First-principles data

crystal  space group  method  remark  enthalpy of formation [eV/atom]  lab value
NbTaSe2Te2  #187  GGA-PBE  doubtful: it includes the strain energy of another functional's geometry  -0.54  -
GaTa2C MAX phase  -  revTPSS  -  -0.63  -
ZnSn3O4  P4mm  PBE+D3(BJ)  -  -1.26  -
Co2Y9As4  #127  GGA-PBE  -  -0.85  -
W3TaSi8  #65  TPSS  doubtful: it includes the strain energy of another functional's geometry  -0.42  -
Re2AuNaO8  #82  r2SCAN meta-GGA  -  -1.54  -
orthorhombic cesium lead tribromide  #62  MACE-MPA-0 (machine-learned potential)  -  -1.48  -
Ta2ZrC3  #12  GGA-PBE  -  -0.78  -
Ta2Si3C2Ge3  Imm2  GGA-PBE  -  0.30  -
Bi4Sb2STe8  C2/m  DFT-LDA  doubtful: it includes the strain energy of another functional's geometry  -0.21  -
MoWSe3S  #156  r²SCAN+rVV10  doubtful: it includes the strain energy of another functional's geometry  -0.75  -
AuInTe  #194  GGA-PBEsol  -  -0.03  -
In4P3As  #8  GGA-PBEsol  -  -0.20  -
Ba2PSbTe6  #225  MACE-MPA-0 (machine-learned potential)  -  -0.52  -
ruthenium monosilicide (RuSi)  #216  GGA-PBEsol  -  0.37  RuSi (phase not stated): formation enthalpy = -84.5 kJ/mol (298 K)
CuThKS3  #63  SevenNet-0 (machine-learned potential)  -  -1.48  -
Al3Rh  #221  GGA-PBE  -  -0.49  -
FeMn3Ge4  #146  MACE-MPA-0 (machine-learned potential)  -  -0.15  -
Al5B2N7  #160  DFT-LDA  doubtful: it includes the strain energy of another functional's geometry  -1.46  -
GaB2N2Sb  #8  GGA-PBEsol  -  -0.43  -
Pd2Co2GeSi  P-6m2  GGA-PBE  not the ground state; doubtful: it includes the strain energy of another functional's geometry  -0.10  -
ScBN2  P3m1  PET-MAD-S 1.6 (machine-learned potential)  -  -0.86  -
Bi2Ag3AsS6  #164  PET-OMat-S (machine-learned potential)  -  -0.14  -
3C-aluminum nitride  -  SevenNet-l3i5 (machine-learned potential)  -  -1.44  AlN (P63mc): formation enthalpy = -318 kJ/mol, or -1.65 eV/atom (298 K, Kubaschewski thermochemical tables)